Computed values

With GLLB-SC, we obtain for beta-NaS (+3% biaxial strain in the (0001) plane, other dimensions held) a calculated smallest direct gap of 3.002 eV.
With PET-MAD-S 1.6 (machine-learned potential), we obtain for CdSrBiAsO6 (space group R3) (remark: without LO-TO splitting) a highest phonon wavenumber at q = 0 (without LO–TO splitting) of 695 1/cm.
Calculations on SbInSe2Te (space group No. 8) with rVV10 (remark: without LO-TO splitting) yield a highest phonon wavenumber at q = 0 (without LO–TO splitting) of 181 1/cm.
Calculations on Ti3Mo2Al (space group No. 123) with EAM (force field) (remark: doubtful: it relaxed to a cell whose proportions differ from the given one's by over 8%) yield a B0 of 129 GPa.
Calculations on Ti2AlSi (space group No. 123) with DFT (PBEsol) yield an elastic stiffness constant C13 of 96.83 GPa, an elastic stiffness constant C33 of 226.5 GPa, an elastic stiffness constant C44 of 124.5 GPa, a Hill-averaged Poisson ratio of 0.248, a longitudinal wave velocity of the polycrystalline aggregate of 7.657 km/s and an aggregate shear-wave velocity VS of 4.429 km/s.
With DFT (PBEsol), we obtain for CdGaAsSe (space group R3m) (on the lattice of CdGaAsS) a lowest zone-center optical phonon frequency (negative if imaginary) of 33.44 1/cm.
Experiment gives SnSe (Fm-3m) a volume of 27.27 Å³/atom (diffraction). Calculations on rock-salt SnSe (space group Fm-3m) with PET-OMAD-S (machine-learned potential) yield a cell volume per atom of 26.3 Å³ per atom.
With PET-OMAD-S (machine-learned potential), we obtain for ordered Mg0.4Hg0.2Zn0.4Te (space group No. 160) (at 1 GPa) (remark: without LO-TO splitting) a highest phonon wavenumber at q = 0 (without LO–TO splitting) of 286 1/cm.
With BLYP, we obtain for Ca3GaAsO3 (space group No. 194) a calculated smallest direct gap of 0.661 eV.
With rSCAN, we obtain for ordered SrTe0.25S0.75 (space group No. 221) (remark: doubtful: it includes the strain energy of another functional's geometry) a formation energy referenced to the Fm-3m phases of SrS and SrTe of 88.66 meV per atom.
Calculations on Ca2Ga2Al2Se3S5 (space group P1) with HSE06 hybrid DFT yield a calculated energy band gap of 2.33 eV.
Calculations on HfV2C2 (space group No. 166) with HSE06 hybrid DFT yield a lowest zone-center optical phonon frequency (negative if imaginary) of 139.2 1/cm.
With r2SCAN meta-GGA, we obtain for InGa5AlP7 (space group No. 160) (remark: doubtful) an electron band mass of 0.35 mₑ.
Calculations on YPd2Al3 (space group No. 191) (-1.5% biaxial strain in the (10-10) plane) with r2SCAN+SOC yield a cell volume per atom of 17.1 Å³ per atom.
With r2SCAN-L, we obtain for Cu3Co (space group No. 47) a cell volume per atom of 11.6 Å³ per atom.
Experimentally, CuSbS2 (Pnma) has an optical gap of 1.5 eV (surface oxidised to antimony oxide, optical measurements). With HSE06 hybrid DFT, we obtain for chalcostibite CuSbS2 (at 4 GPa) a calculated energy band gap of 1.57 eV.